[r2SCAN+rVV10] orthorhombic FeNb4Te4 (Ibam): volume = 26.1 Å³ per atom
[r2SCAN+rVV10] monoclinic Al2Te3 (C2/m), without spin polarization: volume = 33.2 Å³ per atom
[r2SCAN+rVV10] triclinic TiSn2SiS6 (P1), without spin polarization: volume = 23.1 Å³ per atom
[r²SCAN] monoclinic FeNbO4 (C2/m): volume = 12.7 Å³ per atom; vs experiment: volume 12.11 Å³/atom (diffraction)
[r2SCAN+rVV10] monoclinic SnMoO5 (C2/c): volume = 15.7 Å³ per atom
[r2SCAN+rVV10] triclinic CrNbRuSe6 (P-1): volume = 21.1 Å³ per atom
[r²SCAN] triclinic AgScIr2O6 (P-1): volume = 11.7 Å³ per atom
[r²SCAN] tetragonal NiPt5Sb (P4/mmm): volume = 16.5 Å³ per atom